revPBE run on Hf₄Mo₂BN in P3̄m1, no. 164 (remark: doubtful: it includes the strain energy of another functional's geometry) finished: enthalpy of formation = -0.29 eV atom⁻¹
LDA run on matlockite-type BaFI in P4/nmm finished: average volume per atom = 26.8 A^3/atom [lab value: volume = 28.74 Å³/atom (diffraction)]
PBEsol run on Mn2GaAlGe2 in P4mm, -2.4% biaxial strain in the (110) plane, other dimensions held finished: average nearest-neighbour interatomic distance = 2.452 Å, shortest Ge–X distance (X in the first shell) = 2.440 Å, longest Ge–neighbour distance in the first coordination sphere = 2.743 Å
PBEsol run on LaRu₂P₂ in I4/mmm, no. 139 finished: electronic DOS in a window of about ±0.2 eV centered on the Fermi energy = 0.489 states/eV per atom, Drude ħω_p (rms average over x, y and z) = 4.489 eV, ωp (basal plane) = 3.737 eV, Drude plasma frequency for light polarized along c = 5.702 eV, directionally averaged resistivity–mean free path product = 13.43 10⁻¹⁶ Ω m², in-plane ρ0 × λ (⊥ c) = 19.54 10⁻¹⁶ Ω m²
PBE0@PBE run on Al₅BN₆ in R3, no. 146, biaxial ε∥ = -0.5%, (0001) plane finished: calculated Eg = 6.54 eV
optB88-vdW run on ordered SrZr₀.₅Ti₀.₅O₃ in P4/mcc, no. 124 finished: calculated minimum direct energy gap = 2.576 eV
PBEsol run on ordered Mg₀.₅Hg₀.₅Te in Fd3̄m, no. 227 finished: enthalpy of formation = -0.37 eV atom⁻¹
r2SCAN+rVV10 run on ZrVN₂ in R3̄m, no. 166, P = 8 GPa finished: electronic DOS in a window of about ±0.2 eV centered on the Fermi energy = 0.464 states/eV per atom, ⟨vF⟩ = 4.489 10⁵ m/s